{"compound": "Tl₂ReI₆", "space_group": "#225", "method": "r²SCAN+rVV10", "maximum local magnetic moment [μ_B]": 2.05, "net magnetization [T]": 0.00, "E(lowest non-FM order) − E(FM) [meV per magnetic atom]": -31}
{"compound": "Mn₂Co₄GaSn", "space_group": "#123", "method": "DFT (r2SCAN)", "ρ_calc [g cm⁻³]": 8.99, "energy relative to the most stable decomposition products [meV per atom]": 13, "cohesive energy (E_coh) [eV per atom]": 4.10, "density of states at the Fermi energy [per eV per atom]": 0.56}
{"compound": "cubic Rb₃Sb", "method": "r²SCAN+rVV10", "heat of formation [eV per atom]": -0.52}
{"compound": "Ba₅Mg₂Pd", "space_group": "#69", "method": "the learned potential PET-MAD, at its own relaxed structure and not DFT's", "equilibrium volume predicted by a machine-learned interatomic potential [Å³ per atom]": 43.31, "MLIP formation energy (MLIP-relaxed structures) [eV per atom]": -0.189, "ΔE_MLIP vs. competing phases (all phases MLIP-relaxed) [meV per atom]": 38}
{"compound": "Fe3Co4Al", "space_group": "Im-3m", "method": "DFT (r2SCAN)", "average volume per atom [Å³ per atom]": 11.4}
{"compound": "Ga₃CrTe₅", "space_group": "#156", "method": "r²SCAN+rVV10", "heat of formation [eV per atom]": -0.41}
{"compound": "Si(BO₃)Cl", "space_group": "#7", "method": "vdW-DF-cx", "calculated energy band gap [eV]": 6.15}
{"compound": "Fe₆RuBe₂", "space_group": "#148", "method": "DFT (r2SCAN)", "ρ_calc [g cm⁻³]": 7.51, "cohesive energy (E_coh) [eV per atom]": 4.63, "density of states at the Fermi energy [per eV per atom]": 0.443}
{"compound": "Na₂RaSb₂", "space_group": "#139", "method": "r²SCAN+rVV10", "Debye velocity vD [km/s]": 2.18, "fastest elastic wave speed in any crystal direction [km/s]": 3.51, "min. single-crystal sound speed (all directions) [km/s]": 1.74, "polycrystalline acoustic impedance [MRayl]": 16.9, "minimum lattice thermal conductivity at 300 K (Cahill model) [W m⁻¹ K⁻¹]": 0.38}
{"compound": "RbK₂Cd₃Sb₃", "space_group": "#189", "method": "HSEsol", "magnetization M [μ_B/atom]": 0.00}
{"compound": "NaLi₂Cu₃O₆", "space_group": "#12", "method": "hybrid DFT (HSE06)", "calculated minimum vertical gap between the valence and conduction bands [eV]": 2.85, "ρ_calc [g cm⁻³]": 4.42}
{"compound": "CsRb₂KS₄", "space_group": "#157", "method": "r²SCAN+rVV10", "ρ_calc [g cm⁻³]": 2.86, "energy relative to the most stable decomposition products [meV per atom]": 6, "cohesive energy (E_coh) [eV per atom]": 3.07}
{"compound": "CsFeCl₄", "space_group": "#14", "method": "r²SCAN+U+rVV10", "average volume per atom [Å³ per atom]": 27.7, "experiment": "CsFeCl4 (Pnma): volume = 32.85 Å³/atom (diffraction)"}
{"compound": "Y₁₂Ni₃Zn₄", "space_group": "#146", "method": "r²SCAN+rVV10", "ρ_calc [g cm⁻³]": 5.33, "energy relative to the most stable decomposition products [meV per atom]": 52, "cohesive energy (E_coh) [eV per atom]": 4.11, "density of states at the Fermi energy [per eV per atom]": 0.51}
{"compound": "antiperovskite Fe₃CuN", "method": "DFT (r2SCAN)", "heat of formation [eV per atom]": 0.00}
{"compound": "MgB₂N₂", "space_group": "#166", "method": "hybrid DFT (HSE06)", "calculated minimum vertical gap between the valence and conduction bands [eV]": 5.46, "ρ_calc [g cm⁻³]": 3.44}
{"compound": "CePd₃Ga₂", "space_group": "#191", "method": "DFT-PBE", "magnetization M [μ_B/atom]": 0.19}
{"compound": "Cs₂KP₇", "space_group": "#8", "method": "DD-RSH-CAM with spin-orbit coupling", "calculated DD-RSH-CAM minimum direct gap minus fundamental gap [eV]": 0.14}
{"compound": "Fe₂O₃", "space_group": "#9", "method": "r²SCAN+U", "calculated minimum vertical gap between the valence and conduction bands [eV]": 2.94, "experiment": "Fe2O3 (corundum, R-3c): smallest direct gap = 2.58 eV (photoelectrochemical spectral response)"}
{"compound": "Hf2Te", "space_group": "C2/m", "method": "r²SCAN+rVV10", "magnetization M [μ_B/atom]": 0.00}
{"compound": "BaSr2RuO6", "space_group": "P21", "method": "DFT (r2SCAN)", "calculated energy band gap [eV]": 0.17}
{"compound": "Fe(OH)3", "space_group": "R-3", "method": "hybrid DFT (HSE06)", "calculated energy band gap [eV]": 4.07}
{"compound": "orthorhombic perovskite NaFeF₃", "method": "r²SCAN+U", "magnetization M [μ_B/atom]": 0.00}
{"compound": "PbAuI₃", "space_group": "#12", "method": "DFT (r2SCAN)", "average volume per atom [Å³ per atom]": 40.8}